Computed values

Formula & Space group & Case & Functional & Remark & Result & experiment \\
\hline
Cu2PdZn4 & I4/mmm & - & LDA & - & volume 13.6 Å3/atom & - \\
monoclinic HfTaWMo & Pm & - & PET-OMat-S (machine-learned potential) & - & B0 189 GPa & - \\
Al2Ga2GeO8 & C2/m & - & SevenNet-l3i5 (machine-learned potential) & - & Hill shear modulus 77.59 GPa; VRH-averaged elastic modulus E 200.3 GPa; maximum zone-centre vibrational frequency of the computational cell 836.6 cm^-1; E_mix (ref. Ga₄GeO₈ and Al₄GeO₈, both C2/m) 12.25 meV per atom; Poisson's ratio νH in the Hill approximation 0.291; speed of sound (longitudinal, polycrystalline) 7.549 km s⁻¹ & - \\
monoclinic Ca₄MgZnP₂As₂ & Cm & - & PBEsol & - & volume 23.0 Å3/atom & - \\
ZrNb2Si2C5 & R3m & - & r2SCAN & - & volume 13.1 Å3/atom & - \\
orthorhombic Y₂C & Cmcm & - & SOGGA & - & enthalpy of formation -0.21 eV per atom & - \\
SrZnNBr & R-3m & - & DD-PBE0 & - & calculated lowest direct band-gap energy E_dir 2.566 eV & - \\
rhombohedral CdSe & R3m & uniaxial strain ∥ [11̄00]: -1% & Stillinger-Weber (force field) & - & volume 27.5 Å3/atom & unstrained CdSe (P63mc): volume = 28.05 Å³/atom (diffraction) \\
tetragonal BaSrW₂O₈ & I4̄ & - & r²SCAN-L & - & enthalpy of formation -2.80 eV per atom & - \\
tetragonal HfZrAu₈ & P4/m & - & PBEsol & - & enthalpy of formation -0.46 eV per atom & - \\
tetragonal Ba₂SeH₂ & I4/mmm & - & WC & - & lowest optical-branch frequency at the BZ center (negative for an imaginary mode) 73.82 cm^-1 & - \\
YNiHgSn2 & I-4m2 & - & LDA & - & volume 21.0 Å3/atom & - \\
orthorhombic AgMg₃Zn₂ & Amm2 & - & PBEsol & without LO-TO splitting & maximum zone-center phonon frequency (no LO-TO splitting) 298 cm^-1 & - \\
cubic MgScCu₂ & Fm3̄m & (111) in-plane biaxial strain of -2% & HSE06 & - & density of states N(E) averaged over approximately EF ± 0.2 eV 0.558 states/eV per atom; mean magnitude of the group velocity on the Fermi surface 5.912 10⁵ m/s; strain energy per atom 7.286 meV per atom; average in-plane stress (σxx + σyy)/2 (tensile > 0) -3.502 GPa & - \\
CrCo₂In Heusler alloy & - & - & RPA@PBEsol & doubtful: it includes the strain energy of another functional's geometry & enthalpy of formation 0.18 eV per atom & - \\
tetragonal LiCuSc₂Se₄ & I4̄2m & - & PET-OMat-S (machine-learned potential) & - & Hill shear modulus 10.20 GPa; VRH-averaged elastic modulus E 28.39 GPa; second-order elastic constant C11 55.22 GPa; second-order elastic constant C12 42.14 GPa; second-order elastic constant C13 38.30 GPa; second-order elastic constant C33 48.51 GPa & - \\